Computed values

PtSnMoSe6 [R3], sheet, 2 layers; HSEsol (remark: doubtful: the cells may differ in a second way, such as a distortion that only some of them made, so their differences needn't come from the stated change); ionization potential 5.8 eV
Sb<sub>2</sub>STe<sub>2</sub>, freestanding sheet; DFT (PBE); ionization potential 5.2 eV
InGa2P3 [Imm2], (100) surface, 7.9 Å film; DFT (PBEsol); ionization potential 5.3 eV
GeSb<sub>2</sub>S<sub>2</sub>Te<sub>2</sub> [R3m], freestanding sheet, 1-layer; rVV10 (remark: doubtful); ionization potential 6.4 eV
HfSnS<sub>4</sub> [C2/m], freestanding sheet, 1-layer; HSE06 hybrid DFT; ionization potential 7.2 eV
As<sub>2</sub>Se<sub>3</sub>, freestanding sheet; DFT (PBEsol); ionization potential 5.2 eV
Sb<sub>2</sub>Se<sub>3</sub> [Pnma], freestanding sheet, 2-layer slab; SCAN; ionization potential 5.1 eV; vs lab value: Sb2Se3 (orthorhombic, Pbnm setting, Pnma): ionisation energy 5.13 eV ((100) face, XPS valence band edge and secondary electron cut-off)
chalcopyrite CuInS2 [I-42d], (110) surface, 7.9 Å film; PBEsol+D3; ionization potential 5.2 eV; vs lab value: CuInS2 (I-42d): ionisation energy 5.05 eV
(11-20)-oriented CuPt-ordered GaP<sub>0.5</sub>As<sub>0.5</sub> surface [R3m], thickness t = 5.9 Å; DFT (PBEsol); ionization potential 5.2 eV
3R-MoSSe [R3m], freestanding sheet, 3-layer slab; HSEsol (remark: doubtful); ionization potential 6.2 eV
(0001)-oriented β-Si<sub>3</sub>N<sub>4</sub> surface, thickness t = 4.4 Å; PW91; ionization potential 5.9 eV
(11-20)-oriented ordered In<sub>0.5</sub>Ga<sub>0.5</sub>Sb surface [P3m1], thickness t = 8.9 Å; AM05; ionization potential 4.6 eV
3R-MoSe<sub>2</sub>, freestanding sheet, 2-layer slab; HSE06@PBE (remark: doubtful); ionization potential 5.2 eV
(010)-oriented SnSi<sub>3</sub>CGe<sub>3</sub> surface [Cm], thickness t = 3.8 Å; DFT (PBE); ionization potential 4.9 eV
SnGe [P63mc], (11-20) surface, 6.5 Å film, hydrogen-capped; PW91; ionization potential 5.0 eV
(100)-oriented SiGe<sub>5</sub> surface [I-4m2], 6.0-Å-thick slab passivated with hydrogen; DFT (PBEsol); ionization potential 4.6 eV
(001)-oriented anatase-type ZrO<sub>2</sub> surface, thickness t = 13.5 Å; DFT (PBE); ionization potential 5.9 eV
(110)-oriented InN surface [F-43m], thickness t = 3.6 Å; DFT-LDA; ionization potential 5.9 eV
(001)-oriented RbF surface [Fm-3m], thickness t = 8.2 Å; HSE06@PBE; ionization potential 7.5 eV
HfZrO4 [Pmmn], (100) surface, 5.4 Å film; HSE06@PBE; ionization potential 5.9 eV
(001)-oriented hexagonal La<sub>2</sub>O<sub>3</sub> surface [P-3m1], thickness t = 6.0 Å; DFT (PBEsol); ionization potential 5.6 eV
(001)-oriented YSc<sub>2</sub>N<sub>3</sub> surface [Cmcm], thickness t = 11.7 Å; DFT (PBE); ionization potential 3.4 eV
(001)-oriented ordered Hf<sub>0.5</sub>Ti<sub>0.5</sub>O<sub>2</sub> surface [P2/c], thickness t = 5.1 Å; revPBE; ionization potential 5.9 eV
Bi<sub>3</sub>SbTe<sub>6</sub> [Pm], freestanding sheet, 2-layer slab; PBE+D3(BJ) (remark: doubtful); ionization potential 4.9 eV